Calculated properties

With DFT-LDA, we obtain for beta-HgS a volume of 24.8 Å³ per atom. Experiment gives it a volume of 25.05 Å³/atom (diffraction).
Calculations on SnCl₄ in P2/c with PET-OMat-S+D3(BJ) (machine-learned potential) yield a volume of 27.3 Å³ per atom.
Calculations on GaAlO₃ in R3c (-1.5% biaxial strain in the (0001) plane) with DFT (PBEsol) yield a volume of 8.9 Å³ per atom.
Calculations on Na in I4/mmm with WC yield a volume of 36.4 Å³ per atom. As measured, Na (Im-3m) has a volume of 39.49 Å³/atom (293 K, diffraction).
With PET-OMat-S (machine-learned potential), we obtain for LiCuCl₂ in P4/mmm a volume of 16.9 Å³ per atom.
With DFT (PBEsol), we obtain for Fe₂NiB in I4̄ (+0.5% biaxial strain in the (001) plane) a volume of 9.2 Å³ per atom.
Calculations on InAl₃Sb₄ in Pmm2 with DFT-LDA yield a volume of 28.4 Å³ per atom.
With PET-OMat-S (machine-learned potential), we obtain for Si₅Ge₃ in P4̄3m a volume of 21.5 Å³ per atom.
With DFT-LDA, we obtain for Pb₂NbSnO₆ in P4/mmm a volume of 13.4 Å³ per atom.
Calculations on CuPtMn₂ in F4̄3m with DFT (PBEsol) (remark: not the ground state) yield a volume of 13.2 Å³ per atom.
Calculations on TaW₂ in Fmmm with LAK yield a volume of 16.9 Å³ per atom.
Calculations on BSbO4 in P3121 with r2SCAN meta-GGA yield a volume of 11.5 Å³ per atom.
Calculations on SiGe in I4̄m2 (at 2 GPa) with PET-OMat-S (machine-learned potential) yield a volume of 17.0 Å³ per atom.
With EAM (force field), we obtain for NiAu in C2/m a volume of 14.0 Å³ per atom.
Calculations on Li₂Sn₂C₃ in R3m (+0.8% biaxial strain in the (0001) plane) with DFT (PBE) yield a volume of 14.8 Å³ per atom.
With r2SCAN meta-GGA, we obtain for SnGeSe₂ in R3̄m (+2.4% uniaxial strain along [11-20]) a volume of 24.9 Å³ per atom.
With DFT (PBEsol), we obtain for CoNi₃Ge₂Si₂ in Pm (+0.5% biaxial strain in the (001) plane) a volume of 12.4 Å³ per atom.
Calculations on epsilon-Cu₃Sn in Pmmn (+1.5% biaxial strain in the (001) plane) with DFT-LDA yield a volume of 13.5 Å³ per atom. As measured, unstrained Cu3Sn (Pmmn) has a volume of 14.05 Å³/atom (diffraction).
With MACE-MPA-0 (machine-learned potential), we obtain for Al₂PAs in P3m1 a volume of 22.1 Å³ per atom.
With GFN1-xTB (tight binding), we obtain for GeSn₇ in P4̄3m (+0.8% uniaxial strain along [110]) a volume of 32.7 Å³ per atom.
Calculations on Au₂AgSn in P6̄m2 (-0.8% biaxial strain in the (0001) plane) with BLYP yield a volume of 24.4 Å³ per atom.
With PET-MAD-S 1.6 (machine-learned potential), we obtain for TiTaAl₆ in P4/mmm a volume of 15.6 Å³ per atom.
Calculations on SnSiC₂ in P6₃mc (-1.6% biaxial strain in the (0001) plane) with PBE+D3(BJ) yield a volume of 12.9 Å³ per atom.
With rVV10, we obtain for AlGa₂N₃ in Fmm2 (remark: doubtful: it relaxed to a cell whose proportions differ from the given one's by over 8%) a volume of 13.9 Å³ per atom.
With Tersoff (force field), we obtain for Ge2Si in P3m1 (+4.5% biaxial strain in the (0001) plane) a volume of 23.3 Å³ per atom.
Calculations on ZnHgSeTe in Pmm2 with DFT (PBE) yield a volume of 30.0 Å³ per atom.
With DFT (PBE), we obtain for HfOSe in F4̄3m a volume of 17.5 Å³ per atom.
Calculations on CoSi in P6₃/mmc with rSCAN yield a volume of 14.6 Å³ per atom.
Calculations on Pb₃Zr₂O₇ in I4/mmm with MACE-MPA-0 (machine-learned potential) yield a volume of 15.7 Å³ per atom.
With vdW-DF2, we obtain for LiFeP in P4/nmm a volume of 14.2 Å³ per atom.
With DFT (PBEsol), we obtain for Ru₃Sb₄ in C2/m (+0.75% uniaxial strain along [010]) a volume of 19.6 Å³ per atom.
With r2SCAN meta-GGA, we obtain for rock-salt BaS in Fm-3m a volume of 33.6 Å³ per atom. As measured, it has a volume of 32.58 Å³/atom (diffraction).